Simulation summary

Task: estimate the HSE06 result for a (11-20) slab of rubidium monoxide (Rb2O) in R-3m, #166 (4.2 Å film) (remark: doubtful: the cells may differ in a second way, such as a distortion that only some of them made, so their differences needn't come from the stated change).
Answer: ionization potential (IP) 2.29 eV

Q: What does HISS give for a (100) thin film of As1 Cu1 Se2 (about 8 Å thick (on the ordered crystal's own axes))?
A: The ionization potential (IP) is 5.59 eV.

Task: estimate the HSE12+SOC result for the (001) surface of CdTe in P42/mnm (11.5 Å film).
Answer: ionization potential (IP) 5.69 eV
Measurements on CdTe (F-43m) find an ionisation energy of 5.8 eV.

Task: estimate the TM result for a sheet of CrSeI in P21/m (2 layers).
Answer: ionization potential (IP) 5.32 eV

Q: What does PBEsol give for the (100) surface of CaPtH4 in Immm (5.8 Å film)?
A: The ionization potential (IP) is 4.92 eV.

Q: What does rev-vdW-DF2 give for a (100) slab of rhodium(III) oxide (Rh2O3) in Pbcn, #60 (14.5 Å film)?
A: The ionization potential (IP) is 4.90 eV.

Task: estimate the r²SCAN+rVV10 result for a (11-20) slab of lead metastannate (PbSnO3) in R-3, #148 (8.2 Å film).
Answer: ionization potential (IP) 6.43 eV

Q: What does PBEsol give for the fluorite cerium dioxide (111) surface (6.2 Å film)?
A: The ionization potential (IP) is 6.25 eV.
In the lab, CeO2 (Fm-3m) shows an ionisation energy of 7.55 eV (film, (111) face, photoelectron spectroscopy).

Task: estimate the PBEsol result for the F5 K1 Na1 Nb1 O1 (100) surface in P4/nmm, #129 (11.9 Å film).
Answer: ionization potential (IP) 7.98 eV

Task: estimate the LDA result for the wurtzite lithium bromide (10-10) surface in P6_3mc, #186 (3.6 Å film).
Answer: ionization potential (IP) 7.59 eV

Task: estimate the PBEsol result for the Au2 O1 Rb4 (010) surface in C2/m, #12 (10.8 Å film).
Answer: ionization potential (IP) 2.78 eV

Task: estimate the r2SCAN result for the Ge3 Si1 (110) surface in P2_1/m, #11 (10.1 Å film, hydrogen-capped).
Answer: ionization potential (IP) 4.70 eV